[DFT (LDA)] RuFe3C4 (space group R3), -2.25% biaxial strain in the (11-20) plane, other dimensions held (remark: doubtful: the gap is so narrow that the bands may be inverted): hole effective mass mh* harmonically averaged over directions = 2.631 m_0
[MACE-MPA-0 (machine-learned potential)] trigonal Cu2OSe (space group P3m1) (remark: without LO-TO splitting): maximum zone-center phonon frequency (no LO-TO splitting) = 428 cm-1
[DFT-PBEsol] SbBN2 (space group R3m), -1.6% biaxial strain in the (0001) plane: unit-cell parameter a = 2.839 Å, cell parameter along the c axis = 17.58 Å, mass density = 6.522 g/cm^3, avg. NN distance rNN = 1.720 Å, shortest center-to-vertex distance in the B coordination polyhedron = 1.537 Å, largest B–ligand distance in the first coordination shell = 1.685 Å
[DFT (r2SCAN)] Y3Pd4 (space group R-3), +4.5% uniaxial strain along [0001]: near-Fermi-level density of states (DOS, window half-width ≈ 0.4 eV) = 0.499 states/eV per atom, E(ε) − E(0) = 11.06 meV per atom, axial stress under uniaxial loading (tensile positive) = 3.692 GPa
[DFT-PBE] tetragonal NbSiAs (space group P4/nmm): mass density = 6.635 g/cm^3, avg. NN distance rNN = 2.620 Å, unit-cell parameter a = 3.511 Å, cell parameter along the c axis = 7.957 Å, average nearest-neighbor distance at the 9-coordinate Nb site = 2.707 Å [measured: a = 3.491, c = 7.899 Å (diffraction)]
[PET-OMat-S (machine-learned potential)] trigonal ordered Sb2Se0.75Te0.25 (space group P3m1), (0001)-plane biaxial strain: -2.4% (remark: doubtful: it relaxed to a cell whose proportions differ from the given one's by over 8%): E(ε) − E(0) = 7.706 meV per atom, mean biaxial stress (tension positive) = -1.713 GPa
[MACE-MPA-0 (machine-learned potential)] tetragonal ZrAl (space group P4/mmm), +0.8% [001] uniaxial strain: V/N = 19.3 Å^3/atom
[DFT-PBEsol] Ge3Si3N8 (space group P-6), +1.5% biaxial strain in the (0001) plane, other dimensions held: me* = 0.34 m_0